Simulation summary

A (110)-oriented surface of Pb₂SeTe in P2/m, no. 10 (3.8-Å-thick slab) was studied in HSE06, where its calculated Eg^dir equals 0.850 eV. Experimentally, bulk PbSe0.5Te0.5 (alloy, Fm-3m) has a band gap of 0.3 eV (300 K, optical gap).
Within PBEsol+DMFT, TaNbV2O6 in R3 is found to have a largest local d moment surviving at long times in the paramagnet of 2.294 Bohr magnetons and a largest unscreened (instantaneous) d-shell local moment of 2.553 Bohr magnetons.
Within PBEsol, Sc₂Fe₃Cu in P6₃/mmc, no. 194 is found to have a volume of 13.6 Å^3/atom.
Ba3SrRh2H10 in Pmm2 was studied in PBEsol, where its volume equals 15.1 Å^3/atom.
Within optB86b-vdW, Co substituting for Ru in Ru2NiB2 in P4/mbm (1 in 16) is found to have a D(E) averaged from about 0.4 eV below to about 0.4 eV above EF of 0.681 states/eV per atom.
FeCo₃Ni₃ in R3m, no. 160 was studied in r2SCAN, where its D(E) averaged from about 0.2 eV below to about 0.2 eV above EF equals 0.985 states/eV per atom, its spin polarization P close to the Fermi level equals -72.72 % and its largest single-site spin moment (m_max) equals 2.874 Bohr magnetons.
A nanosheet of SbS₂ in C2/m, no. 12 (1 ML) was studied in HSE06+D3, where its VBM depth below vacuum equals 5.83 eV.
La₂Cu₂O₅ in Pbam, no. 55 was studied in r2SCAN+D3(BJ), where its volume equals 12.2 Å^3/atom. In the lab, it shows a volume of 12.44 Å³/atom (10 K, diffraction).
Within r2SCAN+SOC, Rb₂NaIrCl₆ in P3̄m1, no. 164 is found to have a formation enthalpy of -1.65 eV/atom.
Within r2SCAN+D3(BJ), a (100)-oriented surface of Ca₂CuO₂Cl₂ in I4/mmm, no. 139 (9.6-Å-thick slab) (remark: doubtful) is found to have a workfunction of 4.53 eV.
Cu on the Ir site (Cu_Ir) (site 2 of 5) in Ru₉Ir₅ in P3m1, no. 156 (20% Cu doping) was studied in r2SCAN+D3(BJ)+SOC, where its D(E) averaged from about 0.4 eV below to about 0.4 eV above EF equals 0.821 states/eV per atom.
Within r2SCAN+SOC, a (010)-oriented surface of Zr₂Pt₂Ga in C2/c, no. 15 (11.2-Å-thick slab) (remark: doubtful: it includes the strain energy of another functional's geometry) is found to have a surface energy σ of 1.82 J/m².
Within MS1, a (001)-oriented surface of Mg₂Ir₃Zn₆ in C2/m, no. 12 (9.5-Å-thick slab) (remark: doubtful: it includes the strain energy of another functional's geometry) is found to have a surface energy σ of 1.56 J/m².
Within MACE-MPA-0 (machine-learned potential), Tl on the In site (Tl_In) in La₂Ir₄InGa₃ in P4̄m2, no. 115 (substituted fraction x = 1/4) is found to have a substitution energy of 0.94 eV.
Nb₂W₅ in R3̄m, no. 166 was studied in optB88-vdW, where its D(E) averaged from about 0.2 eV below to about 0.2 eV above EF equals 0.431 states/eV per atom.
Within r2SCAN, a (100)-oriented surface of ThZn₄ in I4/mmm, no. 139 (6.3-Å-thick slab) is found to have a D(E) averaged from about 0.2 eV below to about 0.2 eV above EF of 0.859 states/eV per atom.
Within LDA, Mg substituting for In in In2Ga3As4Sb in F222 (1 in 6) (remark: doubtful: it includes the strain energy of another functional's geometry) is found to have a substitution energy of -0.29 eV.
Within Stillinger-Weber (force field), Cd₂Zn₃TeSSe₃ in Pm, no. 6 is found to have a K0 of 65 GPa.
Within PBEsol, Co6Pd in R-3m is found to have a volume of 11.1 Å^3/atom.
Within WC, a (110)-oriented surface of Ba₄Bi₂S in C2/m, no. 12 (8.9-Å-thick slab) is found to have a VBM depth below vacuum of 2.86 eV.
MgLa₃Al₂ in P3̄m1, no. 164 was studied in PBEsol, where its D(E) averaged from about 0.4 eV below to about 0.4 eV above EF equals 0.741 states/eV per atom, its Hill-averaged shear modulus GH equals 27.29 GPa, its E_Hill equals 68.43 GPa, its C11 equals 95.64 GPa, its C12 equals 28.70 GPa and its C13 equals 15.22 GPa.
A sheet of YSiTe3 in P-31m (1 layer) was studied in rVV10, where its electron affinity equals 4.78 eV.
Be substituting for Si in Hf5Si3 in P63/mcm (1 in 12) was studied in r2SCAN, where its D(E) averaged from about 0.4 eV below to about 0.4 eV above EF equals 0.445 states/eV per atom.
Within r2SCAN, the (100) surface of CdSnWO6 in P42nm (7.3 Å film) is found to have an electron affinity of 5.15 eV.